Simulation summary

compound	space group	system	theory	remark	result	lab value
Y2AlInN4	I-4m2	-	AM05	-	electron band mass 0.40 m₀	-
Hf2ZrMoN4	P-6m2	P-6m2 order with 14% unlike pairs	GGA-PBE	doubtful: it includes the strain energy of another functional's geometry	E_form -1.19 eV per atom	-
Pb2ZrNbO6	P4mm	-	GGA-PBE	doubtful: it includes the strain energy of another functional's geometry	energy difference ΔE with respect to the Fm-3m phase -15.89 meV/atom	-
lanthanum ruthenium vanadium oxide La2RuVO6	P4/mmm, no. 123	-	vdW-DF-cx	doubtful: it includes the strain energy of another functional's geometry	E_form -2.74 eV per atom	-
Ru-Ni-Al compound Ru2NiAl	Fm-3m, no. 225	at 6 GPa	GGA-PBE	-	DOS near EF (about ±0.2 eV) 1.093 states/eV per atom; Fermi-surface average of vF 2.810 10⁵ m/s	-
ordered WGe0.5Si1.5	I41md, no. 109	uniaxially strained by +2% along [001], zero transverse strain	LDA	-	DOS near EF (about ±0.4 eV) 0.182 states/eV per atom; elastic strain energy 8.238 meV/atom; stress along the uniaxial loading direction (positive for tension) 9.462 GPa	-
lithium tin oxide Li8SnO6	P63cm, no. 185	-	LDA	-	Debye temperature derived from elastic moduli 596.4 K	-
ordered Ge0.25Si0.75	Cm, no. 8	uniaxial strain ε = -1% along [001]	GGA-PBE	-	mean atomic volume 22.8 Å^3/atom	-
In	P6/mmm, no. 191	-	GGA-PBE	-	minimum optical phonon frequency ω_min at the Γ point (imaginary modes negative) -44.03 1/cm	-
lanthanum ruthenium germanide LaRu2Ge2	I4/mmm, no. 139	biaxially strained by -2% in the (110) plane	MACE-MPA-0 (machine-learned potential)	-	minimum optical phonon frequency ω_min at the Γ point (imaginary modes negative) 77.82 1/cm	-
ordered Ge1.5Si1.5N4	R-3m, no. 166	-	GGA-PBE	doubtful	E_form -0.36 eV per atom	-
Cd2Mn2SeTe3	Cm, no. 8	biaxially strained by +1.5% in the (001) plane	GGA-PBEsol	-	mean atomic volume 30.8 Å^3/atom	-
rocksalt BaS	-	uniaxial strain ε = +2% along [001]	GGA-PBE	without LO-TO splitting	highest optical phonon frequency at Γ 143 1/cm	unstrained BaS (Fm-3m): highest zone-centre phonon 150 cm⁻¹ (infrared reflection TO mode)
GaInSb2Te6	-	sheet	GGA-PBEsol	doubtful	CBM depth below vacuum 4.68 eV	-
Mn-Ag-Cu compound Mn3Ag2Cu5	P4/mmm, no. 123	-	LDA	-	magnetic moment 1.05 μ_B/atom	-
Nb-Mo compound NbMo	Pm-3m, no. 221	with the lattice vectors of WMo	GGA-PBEsol	-	DOS near EF (about ±0.2 eV) 0.531 states/eV per atom; Fermi-surface average of vF 9.239 10⁵ m/s	-
potassium sodium nickel fluoride KNaNiF4	Fmm2, no. 42	at 7.5 GPa	GGA-PBE	-	maximum local spin moment 1.549 Bohr magnetons	-
tungsten titanium molybdenum telluride WTiMo2Te8	Pm, no. 6	biaxially strained by +4.5% in the (010) plane	PBE+D3(BJ)	-	distance from titanium to the furthest atom in its first coordination sphere 2.999 Å; lattice strain Δd/d0 of the (010) planes -3.108 %	-
Ru-Al compound RuAl2	I4/mmm, no. 139	-	optB86b-vdW	doubtful: it includes the strain energy of another functional's geometry	E_form -0.65 eV per atom	-
ordered InP0.2Sb0.8	R3m, no. 160	-	GGA-PBE	-	mean atomic volume 34.4 Å^3/atom	-
sodium neodymium oxide NaNdO2	I41/amd, no. 141	with the lattice vectors of NaGdO2	GGA-PBE	-	magnetic moment 0.75 μ_B/atom	-
tantalum niobium telluride TaNbTe5	Pm, no. 6	at 2 GPa	GGA-PBE	doubtful	DOS near EF (about ±0.2 eV) 0.691 states/eV per atom	-
SnGe	P63mc	-	GGA-PBEsol	-	mean atomic volume 28.4 Å^3/atom	-
ordered InP0.5As0.5	P-4m2, no. 115	+2% biaxial strain parallel to (110), zero out-of-plane strain	GFN1-xTB (tight binding)	without LO-TO splitting	highest optical phonon frequency at Γ 305 1/cm	-
TlAlBi2	P4/mmm	-	GGA-PBEsol	doubtful	Fermi-surface average of vF 6.115 10⁵ m/s	-
Ge	P43212, no. 96	uniaxial strain ε = +0.75% along [110]	GFN1-xTB (tight binding)	-	elastic strain energy 0.352 meV/atom; stress along the uniaxial loading direction (positive for tension) 0.674 GPa	-
tin zirconium niobium sulfide SnZrNb2S8	P3m1, no. 156	+1.6% biaxial strain parallel to (0001), zero out-of-plane strain	PBE+D3(BJ)	-	mean NN distance 2.530 Å; shortest Zr–neighbor distance in the first coordination shell 2.541 Å; distance from zirconium to the furthest atom in its first coordination sphere 2.542 Å	-
cubic LaH2	-	-	rev-vdW-DF2	without LO-TO splitting	highest optical phonon frequency at Γ 965 1/cm	-
tungsten molybdenum rhenium sulfide W2MoReS8	P-6m2, no. 187	-	GFN1-xTB (tight binding)	doubtful: it relaxed to a cell whose proportions differ from the given one's by over 8%	DOS near EF (about ±0.4 eV) 0.207 states/eV per atom; Hill-averaged shear modulus GH 24.36 GPa; Young's modulus (Voigt–Reuss–Hill average) 64.22 GPa; elastic stiffness c11 155.1 GPa; elastic stiffness c12 63.99 GPa; elastic stiffness c13 14.22 GPa	-
Li3In	Pm-3m	-	GGA-PBE	-	mean atomic volume 19.0 Å^3/atom	-
GaAuSb	P4/nmm	-	MACE-MPA-0 (machine-learned potential)	without LO-TO splitting	highest optical phonon frequency at Γ 177 1/cm	-
cesium potassium magnesium selenide CsKMgSe2	P-4m2, no. 115	-	PET-OMAD-S (machine-learned potential)	-	mean atomic volume 33.4 Å^3/atom	-